Calculated properties

| crystal | symmetry | case | expt. | functional | remark | result |
|---|---|---|---|---|---|---|
| tetragonal BaLa5O8 | I-4, tetragonal | - | - | SevenNet-0 (machine-learned potential) | doubtful: the cell is unstable against strain in DFT | bulk modulus 98 GPa |
| RbCuC2 | P4/mmm | - | volume = 24.47 Å³/atom (diffraction) | r2SCAN | - | volume 24.9 Å³/atom |
| β-Co | - | all spins aligned parallel | Co (cubic close-packed (fcc), nanocrystalline, Fm-3m): ordered moment = 1.8 μB (film, 21.6 nm, for Co, 300 K, SQUID magnetometry) | r2SCAN | - | density of states within about 0.4 eV of the Fermi level 0.752 states/eV per atom; spin polarisation near the Fermi level -65.91 %; largest spin moment on one atom 1.944 μB |
| tetragonal Y4LuP5 | I4/m, tetragonal | biaxial ε∥ = +2%, (001) plane | - | HSE06 | - | density of states within about 0.2 eV of the Fermi level 0.040 states/eV per atom |
| tetragonal NbPt | P4/nmm, tetragonal | - | - | SevenNet-l3i5 (machine-learned potential) | - | bulk modulus 220 GPa |
| K3Rb3H4Br2 | C2 | - | - | PBEsol | doubtful | hole mass (harmonic mean over directions) 2.716 m_e |
| SrPtO3 | Cmcm | - | - | LDA | - | computed band gap 0.92 eV |
| rhombohedral ordered Y2Hf0.5Zr1.5O7 | R-3m, rhombohedral | biaxial ε∥ = +3%, (0001) plane | - | r2SCAN | - | computed band gap 3.53 eV |
| tetragonal Ba2CoPtN | P4/mmm, tetragonal | - | - | TM | not the ground state; doubtful | density of states within about 0.2 eV of the Fermi level 0.450 states/eV per atom |
| fct CoPt | - | biaxial ε∥ = +3%, (001) plane | unstrained CoPt (P4/mmm): net moment = 1.2 μB/atom | LDA | - | magnetic moment 1.10 μB/atom |
| tetragonal PbZrO3 | P4mm, tetragonal | at the lattice parameters of PbSnO3 | - | r2SCAN | doubtful | hole mass (harmonic mean over directions) 0.547 m_e |
| orthorhombic ScNaSnS4 | Imma, orthorhombic | - | - | r2SCAN | - | volume 23.4 Å³/atom |
| orthorhombic SnNi2AuIn2 | Cmmm, orthorhombic | - | - | PET-OMat-S (machine-learned potential) | - | formation energy -0.15 eV/atom |
| tetragonal ordered HfSi0.5Ge0.5O4 | I-4m2, tetragonal | - | - | HSE06 | - | computed smallest direct gap 6.967 eV; hole mass (harmonic mean over directions) 2.661 m_e; median energy of the optical transitions 11.93 eV |
| orthorhombic ZrCrRh2 | Pmmm, orthorhombic | - | - | HLE17 | - | magnetic moment 0.00 μB/atom |
| Rh8Au | I4/mmm | -1% biaxial strain in the (001) plane | - | GFN1-xTB (tight binding) | - | volume 14.5 Å³/atom |